{"formula": "trigonal ordered GaSe₀.₇₅S₀.₂₅", "sg": "#156", "xc": "rev-vdW-DF2", "mean electron effective mass [m_e]": 0.15}
{"formula": "tetragonal Ba₂TiTaO₆", "sg": "#123", "case": "biaxial ε∥ = -3%, (001) plane", "xc": "PBEsol", "volume [Å³/atom]": 12.6}
{"formula": "trigonal AuCuSb₂", "sg": "#164", "xc": "PBEsol", "volume [Å³/atom]": 21.0}
{"formula": "Sn2GeSiO8", "sg": "Pmmm", "xc": "revPBE", "remark": "doubtful: it includes the strain energy of another functional's geometry", "formation energy [eV/atom]": -1.57}
{"formula": "orthorhombic RuIrCu₆Al₈", "sg": "#65", "case": "under uniaxial strain of -0.5% in the [100] direction", "xc": "PBE", "lattice constant a [Å]": 5.981, "lattice constant b [Å]": 23.12, "lattice constant c [Å]": 3.112, "density [g/cm³]": 6.872, "mean distance to the nearest neighbour [Å]": 2.579, "shortest distance from Cu to its first shell of neighbours [Å]": 2.572}
{"formula": "tetragonal KSnO₃", "sg": "#99", "xc": "WC", "density of states within about 0.2 eV of the Fermi level [states/eV per atom]": 0.970}
{"formula": "cubic S", "sg": "#221", "xc": "PET-OMAD-S (machine-learned potential)", "volume [Å³/atom]": 16.2, "experiment": "S (Fddd): volume = 25.32 Å³/atom (diffraction)"}
{"formula": "rhombohedral C", "sg": "#166", "case": "biaxial ε∥ = +1.6%, (0001) plane", "xc": "PBE+D2", "calculated band gap [eV]": 0.00, "experiment": "unstrained C (diamond, Fd-3m): band gap = 5.5 eV"}
{"formula": "cubic Laves phase MgZn₂", "xc": "PBEsol", "density of states within about 0.2 eV of the Fermi level [states/eV per atom]": 0.235, "melting point [K]": 829.5, "experiment": "MgZn2 (C14 Laves, P63/mmc): melting point = 590 °C"}
{"formula": "trigonal YLuO₃", "sg": "#156", "case": "biaxial ε∥ = -3%, (0001) plane", "xc": "PBE", "mean electron effective mass [m_e]": 0.52}
{"formula": "cubic perovskite SrMnO₃", "xc": "LDA (VWN)", "remark": "not the ground state", "largest spin moment on one atom [μB]": 2.460, "experiment": "ordered moment = 2.6 μB (cubic perovskite, for Mn)"}
{"formula": "ZnO", "xc": "PBEsol", "remark": "doubtful", "mean electronic relative permittivity": 5.771, "experiment": "electronic permittivity = 3.72 (2H)"}